First-principles data

K$_{2}$Sc$_{2}$SnS$_{6}$ [P$\bar{3}$1m, trigonal] / PBE / V/N: 25.7 A^3/atom
ScMoO3 [R32] / r²SCAN+U / V/N: 11.9 A^3/atom
RhPd2Pt6 [Immm] / PBE / V/N: 15.4 A^3/atom
LiCl·H$_{2}$O [Pmm2, orthorhombic] / r²SCAN+rVV10 / V/N: 11.5 A^3/atom [measured: LiH2ClO (Cmcm): volume = 11.10 Å³/atom (diffraction)]
plumbic chloride (PbCl$_{4}$) [R$\bar{3}$m, rhombohedral] / PBE / V/N: 39.2 A^3/atom [measured: PbCl4 (C2/c): volume = 30.40 Å³/atom (150 K, diffraction)]
Ta$_{3}$I$_{4}$Cl$_{3}$ [Pa$\bar{3}$, cubic] / rev-vdW-DF2 / V/N: 28.9 A^3/atom
Ni$_{3}$O$_{4}$ [Fd$\bar{3}$m, cubic] / r²SCAN+U / V/N: 9.7 A^3/atom
AgAuSnTe3 [Cc] / HSE06 / V/N: 33.3 A^3/atom
YHS [P6$_{3}$/mmc, hexagonal] / HSEsol / V/N: 14.6 A^3/atom
PdPtI$_{4}$ [P$\bar{1}$, triclinic] / optB86b-vdW / V/N: 32.6 A^3/atom
AcB$_{6}$ [Pm$\bar{3}$m, cubic], spin-unpolarized / PBE / V/N: 10.6 A^3/atom
scandium nickel borocarbide (ScNi$_{2}$B$_{2}$C) [I4/mmm, tetragonal] / r2SCAN / V/N: 10.0 A^3/atom
monoclinic thallium gallium sulfide / HSEsol / V/N: 24.5 A^3/atom
K$_{3}$MnN$_{3}$ [C2/m, monoclinic] / r2SCAN / V/N: 17.7 A^3/atom
cobalt digermanide (CoGe$_{2}$) [Cmce, orthorhombic] / PBEsol / V/N: 14.0 A^3/atom
Mn$_{2}$Ta$_{2}$O$_{9}$ [C2/m, monoclinic] / r²SCAN+U / V/N: 10.7 A^3/atom